First-principles data

- wurtzite gallium arsenide, +3% equibiaxial strain in (0001): GFN1-xTB (tight binding) lowest Γ-point phonon frequency excluding acoustic modes (imaginary reported as negative) 48.97 cm^-1
- hafnium germanate (HfGeO$_4$) (space group I4$_1$/a, tetragonal): DFT-PBE (remark: doubtful: it includes the strain energy of another functional's geometry) E$_{form}$ -2.53 eV/atom
- CoNiGeSi (space group Pm, monoclinic): PET-OMat-S (machine-learned potential) E$_{form}$ -0.36 eV/atom
- HfTi$_4$N$_5$ (space group I4/m, tetragonal), -4.5% (100) biaxial strain, out-of-plane dimension fixed: PET-OMat-S (machine-learned potential) E$_{strained}$ − E$_{unstrained}$ 98.11 meV atom⁻¹, average of the two in-plane principal stresses (tension taken as positive) -38.91 GPa
- CdO (space group Fm-3m): PET-OMat-S (machine-learned potential) volume 13.7 Å^3/atom [lab value: volume = 12.94 Å³/atom (diffraction)]
- Mn$_3$Co$_3$GaPb (space group P4mm, tetragonal): SevenNet-l3i5 (machine-learned potential) volume 13.3 Å^3/atom
- Sb (space group Im-3m): rVV10 volume 28.4 Å^3/atom [lab value: Sb (R-3m): volume = 29.99 Å³/atom (78 K, diffraction)]
- MgZn5O6 (space group P3m1), +1% biaxial strain in the (0001) plane: DFT-PBEsol volume 12.0 Å^3/atom
- Nb2AsP (space group Imm2): vdW-DF-C09 calculated VBM–CBM gap 0.00 eV
- ferroelectric orthorhombic zirconia, -3% (001) biaxial strain, out-of-plane dimension fixed: WC average electron effective mass 1.05 m_e
- LiBaGaP$_2$ (space group I$\bar{4}$m2, tetragonal), -1% uniaxial deformation along [001]: PBE+D3 calculated VBM–CBM gap 0.43 eV
- KZnCoF$_6$ (space group C2/m, monoclinic): DFT (r2SCAN) total magnetic moment per atom 0.00 μB per atom
- Pb$_2$TiTaO$_6$ (space group P4/mmm, tetragonal), +0.5% uniaxial deformation along [100]: DFT (LDA) (remark: doubtful) total magnetic moment per atom 0.00 μB per atom
- GaAl2Sb3 (space group P3m1), +2.4% uniaxial strain along [0001]: PET-OMAD-S (machine-learned potential) lowest Γ-point phonon frequency excluding acoustic modes (imaginary reported as negative) 44.41 cm^-1
- TaNbN$_2$ (space group Pmm2, orthorhombic), +2.4% (100) biaxial strain, out-of-plane dimension fixed: DFT-PBE density of states within about 0.4 eV of the Fermi energy 0.099 states/eV per atom, E$_{strained}$ − E$_{unstrained}$ 29.22 meV atom⁻¹, average of the two in-plane principal stresses (tension taken as positive) 17.12 GPa
- HfNb2MoSi4 (space group Pmmm), at 10 GPa: PW91 density of states within about 0.2 eV of the Fermi energy 0.523 states/eV per atom